Computed values

compound; space group; system; theory; remark; result; experiment
AmO2; Fm-3m; -; DFT-PBEsol; doubtful; "density of states within about 0.2 eV of the Fermi energy 0.965 states/eV per atom; mean Fermi speed 1.906 10⁵ m/s; near-EF spin polarization 100 %"; -
Al6N3PAs2; P3m1; -; DFT-PBEsol; -; atomic volume 15.6 Å³/atom; -
Ti2TaMoNi2; P4mm; -; PET-OMat-S (machine-learned potential); without LO-TO splitting; highest phonon wavenumber at q = 0 (without LO–TO splitting) 248 cm^-1; -
InMoIr2; P4/mmm; -; TM; -; "density of states within about 0.2 eV of the Fermi energy 0.486 states/eV per atom; mean Fermi speed 6.274 10⁵ m/s"; -
Mg2AgAuSe4; Cmmm; -; MACE-MPA-0 (machine-learned potential); without LO-TO splitting; highest phonon wavenumber at q = 0 (without LO–TO splitting) 293 cm^-1; -
HfMnCoPt; Pmmm; -1% biaxial strain in the (001) plane; r2SCAN-L; -; magnetization M 0.96 μB/atom; -
Gd2CN2O2; P-3m1; +0.75% (0001) biaxial strain; DFT-PBEsol; -; magnetization M 2.00 μB/atom; -
MgHgTe2; Pmn21; -; DFT-HSE06; -; CBM effective mass 0.11 m₀; -
SnReTe4; P2/m; -; rev-vdW-DF2; -; ΔHf 0.03 eV per atom; -
MnFeGe; Pmmn; +2.4% (001) biaxial strain; DFT (LDA); -; magnetization M 1.49 μB/atom; -
BaRhSi; P213; -; DFT-r2SCAN; -; density of states within about 0.4 eV of the Fermi energy 0.659 states/eV per atom; -
Au5Sn; R32; -3% (0001) biaxial strain; PET-OMat-S (machine-learned potential); -; atomic volume 18.6 Å³/atom; unstrained Au5Sn (R32): volume = 17.88 Å³/atom (diffraction)
RuCo2Pt4Ni; P2/m; -; PET-OMat-S (machine-learned potential); -; lowest zone-center optical phonon frequency (negative if imaginary) 57.69 cm^-1; -
C8H7BrO2Ru; P-1; at 6 GPa; rVV10; doubtful: the cell isn't fully relaxed; atomic volume 9.4 Å³/atom; C8H7BrO2Ru (P-1) at ambient pressure: volume = 12.71 Å³/atom (298 K, diffraction)
CsCN; Cc; at 0.5 GPa; DFT-PBEsol; -; incompressibility 15 GPa; -
HfSnTe4; P-3m1; -; rev-vdW-DF2; -; density of states within about 0.4 eV of the Fermi energy 0.413 states/eV per atom; -
HgZn5STe3Se2; Pm; -; GLLB-SC; -; hole conductivity effective mass (directional harmonic mean) 0.220 m₀; -
C14H12CoN2O10; P-1; at 2 GPa; rVV10; -; magnetization M 0.08 μB/atom; -
BaLa2Ir; R-3m; -; PET-OMat-S (machine-learned potential); -; ΔHf -0.45 eV per atom; -
BaMg2Si2O7; C2/c; uniaxial strain ∥ [100]: +2%; DFT-PBEsol; -; CBM effective mass 0.42 m₀; -
Cr2Co3Ir3; Fmmm; uniaxial strain ∥ [100]: +2.25%; DFT-PBEsol; doubtful; magnetization M 0.08 μB/atom; -
Sn2SiGe2; Cm; -; PET-OMAD-S (machine-learned potential); -; atomic volume 26.5 Å³/atom; -
Ga2SiSe; I-42d; -; PBEsol+D3; -; "lowest zone-center optical phonon frequency (negative if imaginary) 62.99 cm^-1; photon energy at which the absorption coefficient reaches 10 μm⁻¹ 1.720 eV; 589 nm reflectivity 44.20 %; refractive index at a wavelength of 589 nm 4.234; imaginary refractive index (589 nm) 1.719; refractive index at a wavelength of 193 nm 1.035"; -
Na6Fe2O5; Cm; -; DFT-r2SCAN; -; magnetization M 0.00 μB/atom; -